Computed values

| Crystal | Space group | Case | Theory | Remark | Result | experiment |
|---|---|---|---|---|---|---|
| orthorhombic V2NbMoO8 | #65 | - | DFT-PBE | - | volume 10.9 Å^3/atom | - |
| trigonal LaAgOS (lanthanum silver oxysulfide) | #156 | (0001) biaxial strain, ε = +0.8% | DFT-PBE | - | perpendicular strain ε⊥ along the (0001) normal -0.260 % | - |
| monoclinic ordered InP0.75As0.25 | #6 | - | PET-MAD-S 1.6+D3(BJ) (machine-learned potential) | - | volume 26.0 Å^3/atom | - |
| cubic VCo3N | #221 | - | SevenNet-l3i5 (machine-learned potential) | - | ΔEf -0.13 eV/atom | - |
| trigonal ordered In0.75Al0.25P | #156 | - | r²SCAN+rVV10 | - | volume 24.1 Å^3/atom | - |
| zinc-blende ZnS | - | under uniaxial strain of +0.5% in the [110] direction | DFT-PBE | - | wavenumber of the lowest-lying optical phonon at the Brillouin zone centre (negative if imaginary) 259.1 1/cm; mean high-frequency relative permittivity 5.925; orientationally averaged refractive index in the long-wavelength limit 2.434 | unstrained ZnS (F-43m): electronic permittivity = 5.13; unstrained ZnS (sphalerite, F-43m): refractive index = 2.37 (at 589 nm) |
| WMoTe4 | P-6m2 | - | r²SCAN+rVV10 | doubtful | hole effective mass mh* harmonically averaged over directions 1.282 m0 | - |
| mixed-valence perovskite CsAuI3 | - | - | DFT-r2SCAN | - | computed smallest direct gap 0.890 eV | band gap = 1.31 eV (mixed-valence double perovskite, direct) |
| Cd7Al | P4/mmm | - | PET-OMat-S (machine-learned potential) | - | ΔEf 0.06 eV/atom | - |
| tetragonal GaSbP2 | #115 | - | PBE+D3(BJ) | - | DOS within ~0.2 eV of EF 0.487 states/eV per atom; Fermi velocity averaged over the Fermi surface 5.401 10⁵ m/s | - |
| CsLiCoF4 | P4/mmm | - | PET-OMat-S (machine-learned potential) | not the ground state | volume 17.2 Å^3/atom | - |
| monoclinic RbCoCrF6 | #12 | - | PBE+U | - | unit-cell parameter a 12.89 Å; lattice parameter b 7.329 Å; lattice constant c 7.424 Å; interaxial angle β in the conventional cell 125.0 degrees | - |
| tetragonal Nb6PtPd | #123 | - | WC | - | computed energy gap 0.00 eV | - |
| tetragonal Ba2RuTaO6 | #123 | (001) biaxial strain, ε = +1.2% | DFT (LDA) | - | DOS within ~0.2 eV of EF 0.346 states/eV per atom; spin polarization near EF -21.52 %; largest local spin magnetic moment μ_spin 0.700 μ_B | - |
| trigonal Mg2PI | #156 | - | PET-MAD-S 1.6 (machine-learned potential) | - | bulk elastic modulus 47 GPa | - |
| TaWAl10 | P312 | +1.2% uniaxial strain along [11-20] | SevenNet-l3i5 (machine-learned potential) | - | volume 15.8 Å^3/atom | - |